Computed values

* monoclinic Ti₂Ni₂GeSi [P2₁/m], +1% biaxial strain in the (010) plane, other dimensions held: SCAN (remark: doubtful: the average over energy may be far from the value at the Fermi level itself, and can even change the other way) density of states within about 0.4 eV of the Fermi level 0.498 states/eV per atom
* tetragonal Pb₂ZrTiO₆ [P4/mmm]: DFT-PBEsol (remark: doubtful: the differences between the cells may be largely numerical noise or rounding) hole mass (harmonic mean over directions) 0.427 m_e
* orthorhombic CaZn₃O₄ [Fmm2], I-42m order: DFT-r2SCAN lattice constant a 6.777 Å, lattice constant b 6.781 Å, lattice constant c 9.090 Å, density 4.774 g/cm³, mean distance to the nearest neighbour 2.010 Å
* BaAl2HfO6 [R32], at 3 GPa: DFT-PBEsol mean electron effective mass 0.52 m_e
* monoclinic MgMnSeTe [Pm], +2% uniaxial strain along [001]: DFT-PBEsol net magnetic moment 0.00 μB/atom
* tetragonal ZrO₂ [P4₂/nmc], +1.5% uniaxial strain along [001]: PET-OMat-S (machine-learned potential) (remark: without LO-TO splitting) highest zone-center phonon frequency 621 cm-1; vs observed: unstrained ZrO2 (tetragonal, P42/nmc): highest zone-centre phonon 648 cm⁻¹ (powder, Raman spectroscopy)
* Mg6WSeO12 [R-3]: DFT-PBEsol bulk modulus 143 GPa
* CdHgSe2 [P3m1]: rev-vdW-DF2 volume 29.7 Å³/atom
* VFe3N [P4/mmm], -1.5% biaxial strain in the (110) plane: DFT-PBEsol (remark: doubtful) net magnetic moment 0.74 μB/atom
* tetragonal Cd₄SeTe₃ [P4/mmm]: DFT-PBE density of states within about 0.2 eV of the Fermi level 0.384 states/eV per atom, shear modulus (Hill average) 22.53 GPa, Young's modulus (Hill average) 58.67 GPa, elastic constant C11 78.22 GPa, elastic constant C12 40.78 GPa, elastic constant C13 30.37 GPa
* Ga3P2As [I-4m2]: DFT-PBE elastic constant C13 48.63 GPa, elastic constant C33 115.6 GPa, elastic constant C44 59.45 GPa, Poisson's ratio (Hill average) 0.227, Vickers hardness (empirical estimate) 7.174 GPa, longitudinal speed of sound in a polycrystal 5.527 km/s
* trigonal AuIn₂Sb₂ [P3̄m1]: DFT-PBE (remark: doubtful: the cell's symmetry or starting geometry may have kept it from a lower structure) lattice constant a 3.412 Å, lattice constant c 25.56 Å